Computed values

- cubic Ba2SnTiO6 (Fm-3m, no. 225), P = 3 GPa: MACE-MPA-0 (machine-learned potential) shear modulus (Hill average) 100.3 GPa, Young's modulus (Hill average) 249.3 GPa, elastic constant C11 285.4 GPa, elastic constant C12 98.95 GPa, elastic constant C44 105.4 GPa
- orthorhombic TaSbO5 (Amm2, no. 38): SevenNet-l3i5 (machine-learned potential) shear modulus (Hill average) 65.03 GPa, Young's modulus (Hill average) 173.9 GPa, Poisson's ratio (Hill average) 0.337, longitudinal speed of sound in a polycrystal 6.415 km/s, transverse speed of sound in a polycrystal 3.183 km/s, elastic Debye temperature 439.8 K
- monoclinic Sc2InGa3N6 (Pm, no. 6): PET-OMat-S (machine-learned potential) shear modulus (Hill average) 79.72 GPa, Young's modulus (Hill average) 209.6 GPa, Poisson's ratio (Hill average) 0.315, longitudinal speed of sound in a polycrystal 6.841 km/s, transverse speed of sound in a polycrystal 3.559 km/s, elastic Debye temperature 534.0 K
- BaHgF4 (R-3m): PET-MAD-S 1.6 (machine-learned potential) shear modulus (Hill average) 9.29 GPa, Young's modulus (Hill average) 26.71 GPa, elastic constant C11 77.88 GPa, elastic constant C12 72.92 GPa, elastic constant C13 59.73 GPa, elastic constant C33 104.5 GPa
- zinc-blende AlP (F-43m, no. 216): DFT-PBE shear modulus (Hill average) 47.24 GPa, Young's modulus (Hill average) 119.0 GPa, elastic constant C11 125.3 GPa, elastic constant C12 60.88 GPa, elastic constant C44 61.06 GPa
- trigonal In2PSb (P3m1, no. 156): SevenNet-l3i5 (machine-learned potential) shear modulus (Hill average) 18.55 GPa, Young's modulus (Hill average) 48.65 GPa, elastic constant C11 67.16 GPa, elastic constant C12 30.92 GPa, elastic constant C13 27.59 GPa, elastic constant C33 80.72 GPa
- soda niter (NaNO3): SevenNet-0 (machine-learned potential) shear modulus (Hill average) 11.90 GPa, Young's modulus (Hill average) 31.20 GPa, Poisson's ratio (Hill average) 0.311, longitudinal speed of sound in a polycrystal 4.478 km/s, transverse speed of sound in a polycrystal 2.344 km/s, elastic Debye temperature 331.7 K [observed: shear modulus 12 GPa (nitratine, single crystal, 298 K, isotropic average), longitudinal speed of sound 5.31 km/s (298 K)]
- fluorite-type PtSn2 (Fm-3m): CHGNet 0.3.0 (machine-learned potential) shear modulus (Hill average) 3.33 GPa, Young's modulus (Hill average) 9.88 GPa, elastic constant C11 109.9 GPa, elastic constant C12 86.16 GPa, elastic constant C44 0.87 GPa, Poisson's ratio (Hill average) 0.482
- AgCo2Ni (Pmm2): PET-OMat-S (machine-learned potential) shear modulus (Hill average) 48.12 GPa, Young's modulus (Hill average) 130.4 GPa, Poisson's ratio (Hill average) 0.355, longitudinal speed of sound in a polycrystal 4.787 km/s, transverse speed of sound in a polycrystal 2.271 km/s, elastic Debye temperature 326.4 K
- rhombohedral NiO (R-3m, no. 166): PBE+U shear modulus (Hill average) 105.4 GPa, Young's modulus (Hill average) 268.4 GPa, elastic constant C11 335.5 GPa, elastic constant C12 126.2 GPa, elastic constant C13 132.9 GPa, elastic constant C33 317.3 GPa [observed: shear modulus 89.5 GPa (trigonal, single crystal, 300 K, Hill average from single-crystal constants, ultrasonic pulse), Young's modulus 231.9 GPa (single crystal, 298 K, Voigt-Reuss-Hill average of measured pseudocubic elastic constants)]
- orthorhombic GaAlAsBi (Pmm2, no. 25): DFT-PBE (remark: doubtful) shear modulus (Hill average) 26.16 GPa, Young's modulus (Hill average) 66.37 GPa, Poisson's ratio (Hill average) 0.269, longitudinal speed of sound in a polycrystal 3.843 km/s, transverse speed of sound in a polycrystal 2.162 km/s, elastic Debye temperature 235.2 K
- tetragonal W3MoO12 (P4/mmm, no. 123): DFT-PBEsol shear modulus (Hill average) 127.4 GPa, Young's modulus (Hill average) 325.0 GPa, elastic constant C11 628.1 GPa, elastic constant C12 48.16 GPa, elastic constant C13 46.21 GPa
- In4AlP5 (R3m): PET-OMat-S (machine-learned potential) shear modulus (Hill average) 33.36 GPa, Young's modulus (Hill average) 84.88 GPa
- monoclinic Na2CoFeF6 (C2/m, no. 12): DFT-PBE shear modulus (Hill average) 22.02 GPa, Young's modulus (Hill average) 58.52 GPa, largest spin moment on one atom 3.483 μB, Poisson's ratio (Hill average) 0.329, longitudinal speed of sound in a polycrystal 4.785 km/s, transverse speed of sound in a polycrystal 2.418 km/s
- tetragonal SrBaF4 (P4/mmm, no. 123): DFT-PBE shear modulus (Hill average) 26.98 GPa, Young's modulus (Hill average) 70.20 GPa, elastic constant C11 93.03 GPa, elastic constant C12 41.78 GPa, elastic constant C13 39.12 GPa
- AlN: PET-MAD-S 1.6 (machine-learned potential) shear modulus (Hill average) 126.9 GPa, Young's modulus (Hill average) 312.2 GPa, elastic constant C11 379.6 GPa, elastic constant C12 118.4 GPa, elastic constant C13 95.70 GPa, elastic constant C33 359.4 GPa [observed: shear modulus 131 GPa, Young's modulus 350 GPa (hexagonal, ceramic, approximate), C11 410.5 GPa (single crystal, ultrasonic pulse-echo), C12 148.5 GPa (single crystal, ultrasonic pulse-echo), C13 100 GPa, C33 395 GPa (wurtzite)]
- rhombohedral Al4GaN5 (R-3m, no. 166): PET-MAD-S 1.6 (machine-learned potential) shear modulus (Hill average) 189.1 GPa, Young's modulus (Hill average) 450.2 GPa, elastic constant C11 555.7 GPa, elastic constant C12 112.3 GPa, elastic constant C13 57.34 GPa, elastic constant C33 615.7 GPa
- tetragonal ScSnSe2I (I-4m2, no. 119): MACE-MPA-0 (machine-learned potential) shear modulus (Hill average) 13.39 GPa, Young's modulus (Hill average) 35.38 GPa, elastic constant C11 47.56 GPa, elastic constant C12 31.17 GPa, elastic constant C13 20.08 GPa, elastic constant C33 58.22 GPa
- tetragonal In2GaAlSb4 (P-42m, no. 111): DFT-PBE (remark: doubtful: the k-mesh, or the interpolation on it, may be too coarse) shear modulus (Hill average) 18.98 GPa, Young's modulus (Hill average) 49.40 GPa, elastic constant C11 58.90 GPa, elastic constant C12 34.93 GPa, Poisson's ratio (Hill average) 0.302, Vickers hardness (empirical estimate) 2.865 GPa
- CdHgV4O8 (F-43m): SevenNet-l3i5 (machine-learned potential) (remark: not the ground state) shear modulus (Hill average) 25.97 GPa, Young's modulus (Hill average) 73.78 GPa, elastic constant C11 167.1 GPa, elastic constant C12 148.2 GPa, elastic constant C44 49.75 GPa
- tetragonal Ca2TiMnO6 (P4/mmm, no. 123): MACE-MPA-0 (machine-learned potential) (remark: not the ground state) shear modulus (Hill average) 95.90 GPa, Young's modulus (Hill average) 241.8 GPa, elastic constant C11 313.1 GPa, elastic constant C12 89.24 GPa, elastic constant C13 99.16 GPa, elastic constant C33 315.1 GPa
- LiPtIn2 (Fm-3m): PET-MAD-S 1.6 (machine-learned potential) shear modulus (Hill average) 33.41 GPa, Young's modulus (Hill average) 88.82 GPa, elastic constant C11 102.3 GPa, elastic constant C12 78.86 GPa, elastic constant C44 65.12 GPa, Poisson's ratio (Hill average) 0.329
- trigonal Zr5NbN6 (P-3m1, no. 164): MACE-MPA-0 (machine-learned potential) shear modulus (Hill average) 116.5 GPa, Young's modulus (Hill average) 303.7 GPa, elastic constant C11 403.0 GPa, elastic constant C12 169.8 GPa, elastic constant C13 198.0 GPa, elastic constant C33 385.5 GPa
- monoclinic Hf2Ta3CrC6 (Cm, no. 8): MACE-MPA-0 (machine-learned potential) shear modulus (Hill average) 191.2 GPa, Young's modulus (Hill average) 471.6 GPa